Calculated properties

PBE run on defect chalcopyrite cadmium indium telluride, uniaxial [001] strain of +1.6% finished: calculated band gap = 0.9 eV [experiment: unstrained CdIn2Te4 (I-4): band gap 1.26 eV]
PBEsol run on Mg2ZrTiO6 [P4mm] (remark: doubtful) finished: hole mass (harmonic mean over directions) = 2.005 m_e